Calculated properties

Within DFT-HSE06, SrPbSnO4 (space group Cmcm) (on the lattice of SrCaSnO4) is found to have a calculated band gap of 4.00 eV.
Measurements on unstrained TiSe2 (P-3m1) find a band gap of 0.07 eV. 1T-TiSe$_2$ (-0.75% uniaxial strain along [1-100]) was studied in HSE06+D3(BJ), where its calculated band gap equals 0.00 eV.
trigonal VTi$_2$Si$_3$C$_6$ (space group P3m1, trigonal) was studied in TASK, where its calculated band gap equals 0.00 eV.
tetragonal HfSi$_5$N$_8$ (space group I$\bar{4}$, tetragonal) (+3% biaxial strain in the (001) plane) was studied in DFT-PBEsol, where its calculated band gap equals 2.98 eV.
Within DFT-HSE06, RbYSe2 (space group R-3m) is found to have a calculated band gap of 2.78 eV.
orthorhombic ordered Sn$_{0.125}$Ge$_{0.75}$Si$_{0.125}$ (space group Amm2, orthorhombic) was studied in PBEsol0, where its calculated band gap equals 0.77 eV.
tetragonal HfTiMoPd (space group P4mm, tetragonal) (+1.2% biaxial strain in the (001) plane) was studied in LDA+SOC, where its calculated band gap equals 0.00 eV.
trigonal Ag$_2$PtF$_6$ (space group P$\bar{3}$m1, trigonal) was studied in GW (G₀W₀@PBE), where its calculated band gap equals 3.93 eV.
tetragonal W$_3$Si$_4$ (space group I4/mmm, tetragonal) was studied in DFT-HSE06, where its calculated band gap equals 0.00 eV.
CoMn (space group P4/mmm) (on the lattice of IrMn) was studied in rMS-RPBEl, where its calculated band gap equals 0.00 eV.
tetragonal MnRhAu (space group P4/nmm, tetragonal) was studied in LDA (VWN), where its calculated band gap equals 0.00 eV.
Within optB88-vdW, orthorhombic Ti$_3$Ni$_3$Ge$_2$Si (space group Imm2, orthorhombic) (on the lattice of Ti3Pt3Ge2Si) is found to have a calculated band gap of 0.53 eV.
triclinic C$_{46}$H$_{26}$Br$_6$N$_8$O$_{12}$ (space group P$\bar{1}$, triclinic) was studied in DD-r²SCANH, where its calculated band gap equals 3.38 eV.
tetragonal RuZn (space group P4/mmm, tetragonal) (on the lattice of FeZn) was studied in DFT-PBEsol, where its calculated band gap equals 0.00 eV.
tetragonal Sc$_2$TiZnN (space group P4/mmm, tetragonal) (-4.5% uniaxial strain along [001]) was studied in r²SCAN+rVV10, where its calculated band gap equals 0.00 eV.
triclinic C$_{11}$H$_{20}$As$_2$O$_3$ (space group P1, triclinic) was studied in HSE06+D3(BJ), where its calculated band gap equals 4.19 eV.
monoclinic TiVRh (space group P2/c, monoclinic) (-1.5% biaxial strain in the (001) plane) was studied in DFT-HSE06, where its calculated band gap equals 0.00 eV.
Within DFT (LDA), In5AlP5Sb (space group Pmm2) (+2% uniaxial strain along [100]) (remark: doubtful: the gap is so narrow that the bands may be crossed or inverted) is found to have a calculated band gap of 0.11 eV.
Within DFT-HSE06, orthorhombic Co$_5$GaC$_2$ (space group Immm, orthorhombic) (-0.5% biaxial strain in the (001) plane) is found to have a calculated band gap of 0.00 eV.
Within HSE06+D3(BJ), TaNb2MoS8 (space group Pmm2) (at 1 GPa) is found to have a calculated band gap of 0.00 eV.
orthorhombic ordered Ba$_{0.25}$Sr$_{0.5}$Ca$_{0.25}$S (space group Cmmm, orthorhombic) was studied in DFT (LDA), where its calculated band gap equals 2.08 eV.
Within DFT (LDA), CsRbCa2Sb2 (space group P4mm) (on the lattice of CsRbCa2Bi2) is found to have a calculated band gap of 1.21 eV.
tetragonal ordered FrNa$_{0.5}$Li$_{0.5}$Se (space group P$\bar{4}$m2, tetragonal) was studied in sX-LDA, where its calculated band gap equals 2.18 eV.
Within DFT-PBEsol, InSbS2 (space group C2/m) (on the lattice of InSbSe2) (remark: doubtful: the gap is so narrow that the bands may be crossed or inverted) is found to have a calculated band gap of 0.08 eV.
Within DFT-HSE06, tetragonal LaAu$_4$Ga$_3$ (space group P4/mmm, tetragonal) is found to have a calculated band gap of 0.00 eV.
Within DFT-HSE06, orthorhombic Ag$_2$CuF$_4$ (space group Cmce, orthorhombic) (+0.5% biaxial strain in the (001) plane) (remark: doubtful: the step to a band edge, which was taken from another method's bands, may not hold here) is found to have a calculated band gap of 2.61 eV.
Within r²SCAN+rVV10, TiNbMoCo (space group Imm2) is found to have a calculated band gap of 0.00 eV.
cubic PtCo$_2$ (space group Fd$\bar{3}$m, cubic) was studied in DFT-PBEsol, where its calculated band gap equals 0.00 eV.
Within AM05, tetragonal Ca$_2$NiN$_2$ (space group I4/mmm, tetragonal) (remark: doubtful: the gap is so narrow that the bands may be crossed or inverted) is found to have a calculated band gap of 0.10 eV.
Within DFT-PBEsol, triclinic ZnInGaSe$_3$Te (space group P1, triclinic) (+2.4% uniaxial strain along [100]) is found to have a calculated band gap of 1.01 eV.
Within vdW-DF2, orthorhombic B$_4$N$_3$P (space group Amm2, orthorhombic) is found to have a calculated band gap of 1.36 eV.
Within MN12-SX, tetragonal VNbO$_5$ (space group P4/nmm, tetragonal) (-0.75% uniaxial strain along [100]) is found to have a calculated band gap of 3.12 eV.